spinel FeCr2S4 (Fd-3m): calculated and measured properties

Volume. Experiment gives 17.83 Å³/atom (diffraction) and 17.85 Å³/atom (diffraction). Calculations give 18.09 Å³/atom with DFT-HSE06, 16.27 Å³/atom with DFT-PBEsol, 17.75 Å³/atom with MS2, 17.49 Å³/atom with HSEsol, 15.36 Å³/atom with DFT (LDA), 17.22 Å³/atom with revTPSS, 18.07 Å³/atom with PBE0, 16.94 Å³/atom with optB86b-vdW, 17.72 Å³/atom with PET-OMat-S (machine-learned potential), 17.31 Å³/atom with DFT-PBE, 18.81 Å³/atom with PBE+U, 16.66 Å³/atom with vdW-DF-cx, 17.63 Å³/atom with DFT-r2SCAN and 17.43 Å³/atom with MACE-MPA-0 (machine-learned potential).

Debye temperature. Experiment gives 250 K (cubic spinel, Moessbauer Debye temperature, Moessbauer spectroscopy). Calculations give 384 K with PBE+U, 403 K with DFT (LDA), 399 K with AM05, 415 K with HSEsol, 403 K with DFT-PBEsol, 412 K with vdW-DF2, 415 K with PBE0, 407 K with revPBE, 414 K with DFT-HSE06, 407 K with BEEF-vdW, 408 K with OFR2, 409 K with DFT-PBE, 416 K with BLYP and 410 K with optB88-vdW.

Formation energy. Experiment gives -488.4 kJ/mol, or -0.7231 eV/atom (formation enthalpy, powder, 298.15 K, solid-state galvanic cell EMF). Calculations give -0.849 eV/atom with MS2, -0.977 eV/atom with LAK, -0.596 eV/atom with RPBE, -1.044 eV/atom with r2SCANh, -0.657 eV/atom with vdW-DF-cx, -1.036 eV/atom with PBE0, -1.186 eV/atom with r2SCAN0, -1.03 eV/atom with DFT-HSE06, -0.952 eV/atom with DFT-r2SCAN, -0.577 eV/atom with DFT (LDA), -0.639 eV/atom with DFT-PBEsol, -0.675 eV/atom with rev-vdW-DF2, -0.632 eV/atom with DFT-PBE and -0.681 eV/atom with BEEF-vdW.

Net moment. In the lab it is 0.214 μB (saturation moment per atom, spinel), 0.227 μB (saturation moment per atom, spinel) and 0.269 μB/atom (at 4.2 K, by magnetometry, on a single crystal). Calculations give 0.286 μB/atom with LAK, 0.287 μB/atom with vdW-DF3-opt2, 0.289 μB/atom with AM05, 0.29 μB/atom with DFT-PBEsol, 0.286 μB/atom with PBE0, 0.286 μB/atom with r2SCAN0, 0.286 μB/atom with DFT-HSE06, 0.287 μB/atom with optB86b-vdW, 0.296 μB/atom with DFT (LDA), 0.286 μB/atom with vdW-DF2, 0.286 μB/atom with DFT-PBE, 0.286 μB/atom with BLYP, 0.286 μB/atom with DFT-r2SCAN and 0.286 μB/atom with OFR2.

Lattice constant a. Measurements give 9.97 Å (spinel), 9.966 Å (daubreeite, spinel type, 298 K, X-ray diffraction) and 9.998 Å (spinel). Calculations give 9.509 Å with DFT (LDA), 10 Å with BEEF-vdW, 10.06 Å with r2SCAN0, 9.931 Å with HSEsol, 9.957 Å with DFT-r2SCAN, 9.896 Å with DFT-PBE, 9.948 Å with rVV10, 10.04 Å with PBE0, 10.04 Å with DFT-HSE06, 9.802 Å with vdW-DF3-opt2, 9.896 Å with optB88-vdW, 9.695 Å with DFT-PBEsol, 10.18 Å with vdW-DF2 and 10.11 Å with BLYP.

Density. In the lab it is 3.81 g/cm³ (daubreelite, spinel) and 3.866 g/cm³ (daubréelite, X-ray density). Calculations give 3.877 g/cm³ with DFT-r2SCAN, 3.949 g/cm³ with DFT-PBE and 3.92 g/cm³ with r2SCAN+rVV10.